At the MACE-MPA-0 (machine-learned potential) level, Ni3Pd (space group Imm2) shows a shear modulus (Hill average) of 76.72 GPa, a Young's modulus (Hill average) of 202.9 GPa, a Poisson's ratio (Hill average) of 0.322, a longitudinal speed of sound in a polycrystal of 5.512 km/s, a transverse speed of sound in a polycrystal of 2.822 km/s and an elastic Debye temperature of 409.1 K.

According to PET-OMat-S (machine-learned potential), rhombohedral Mg₄S₂Se₃Sn (space group R3̄m) has a volume of 21.1 Å³ per atom.

According to r2SCAN meta-GGA, rhombohedral ordered In₀.₂Al₀.₈P₀.₂As₀.₈ (space group R3m) has an electron effective mass of 0.34 electron masses.

According to HSE06 hybrid DFT, monoclinic Fe₂O₁₂Te₃ (space group P2₁/c) (remark: not the ground state) has a largest spin moment on one atom of 4.212 μB.

At the PET-MAD-S 1.6 (machine-learned potential) level, tetragonal Cs₂F₄HfI₂ (space group I4/mmm) shows a formation energy of -3.04 eV per atom.

According to TPSSh, monoclinic SSb₂Se₂ (space group Cc) has a calculated band gap of 1.13 eV. Experiment gives SSb2Se2 (alloy, Pnma) a band gap of 1.25 eV (nanostructure, optical absorption).

According to HSE06 hybrid DFT, Ga3Al4P6As (space group R3m) (+1.2% biaxial strain in the (0001) plane) has a strain normal to the (0001) plane of -0.385 %.

According to r²SCAN+D3(BJ), monoclinic C₁₀H₄Br₂N₄S₄ (space group P2₁/c) (at p = 4 GPa) has a volume of 12.6 Å³ per atom. In experiments on C10H4Br2N4S4 (P21/c) at ambient pressure, the volume is 15.41 Å³/atom (296 K, diffraction).

According to optB88-vdW, tetragonal CuLa₂Ni₄Si₃ (space group P4̄m2) ((110)-plane biaxial strain: -1.5%) has a density of states within about 0.2 eV of the Fermi level of 0.674 states/eV per atom.

At the r2SCAN meta-GGA level, monoclinic ordered Mg₀.₃₇₅Cd₀.₂₅Zn₀.₃₇₅O (space group Cm) (at p = 6 GPa) shows a longest distance from Zn to its first shell of neighbours of 1.984 Å and a change in volume of -4.241 %.

According to r²SCAN+rVV10, orthorhombic PSeSn (space group Pnna) has an electron effective mass of 0.57 electron masses.

At the DFT (PBEsol) level, tetragonal CdCs₂Sb₂Sr (space group P4̄m2) (remark: without LO-TO splitting) shows a highest zone-center phonon of 162 cm⁻¹.